{"compound": "ZnSc2S4", "space_group": "Fd-3m", "method": "r²SCAN0", "calculated minimum direct energy gap [eV]": 2.52, "expt.": "band gap = 2.07 eV (powder, diffuse reflectance)"}
{"compound": "orthorhombic K2O4S", "method": "PBE+D3", "calculated minimum direct energy gap [eV]": 5.48}
{"compound": "alpha-SeSn", "method": "DFT (r2SCAN)", "calculated minimum direct energy gap [eV]": 1.35, "expt.": "smallest direct gap = 1.05 eV (orthorhombic layered Pmcn, 300 K, polarised white-light reflection/transmission)"}
{"compound": "BaIn2O4", "space_group": "P21/c", "method": "hybrid DFT (HSE06)", "calculated minimum direct energy gap [eV]": 2.80, "expt.": "band gap = 2.8 eV (monoclinic, powder, diffuse reflectance)"}
{"compound": "Cu2ZnSiS4", "space_group": "Pmn21", "system": "on the r2SCAN structure", "method": "LC-ωPBE", "calculated minimum direct energy gap [eV]": 7.62, "expt.": "smallest direct gap = 3.39 eV (wurtz-stannite, single crystal, E perpendicular to c, extrapolated to 0 K, piezoreflectance)"}
{"compound": "AsClHg3S4", "space_group": "#186", "system": "at the r²SCAN equilibrium geometry", "method": "mBJ", "calculated minimum direct energy gap [eV]": 2.60}
{"compound": "FLi", "space_group": "#225", "method": "r²SCAN0", "calculated minimum direct energy gap [eV]": 13.32, "expt.": "band gap = 13.6 eV (direct)"}
{"compound": "N2OSi2", "space_group": "#36", "method": "HSE06+D3", "calculated minimum direct energy gap [eV]": 6.78}